[revPBE+SOC] hexagonal close-packed La, under biaxial strain of +3% in the (0001) plane (remark: doubtful): electronic density of states near the Fermi level (within about 0.2 eV) = 1.749 states/eV per atom
[DFT-PBEsol] Te (P3₁21) (remark: doubtful): elastic stiffness c44 = 49.81 GPa, VRH Poisson's ratio = 0.232, aggregate compressional wave velocity VP = 3.302 km s⁻¹, transverse sound velocity vt of the polycrystalline aggregate = 1.950 km s⁻¹, elastic Debye temperature θD = 203.2 K [experimental value: C44 30.94 GPa (single crystal), Poisson's ratio 0.33 (hexagonal), longitudinal speed of sound 2610 m/s, transverse speed of sound 1.41 km/s (polycrystal, 98% dense, ultrasonic pulse-echo), Debye temperature 153 K (low-temperature value)]
[DFT-PBE] Sc₂GeHfO₇ (Cm): enthalpy of formation = -3.00 eV per atom
[DFT-PBEsol] La₂ScGaO₆ (P2₁/c): computed min. direct gap = 4.287 eV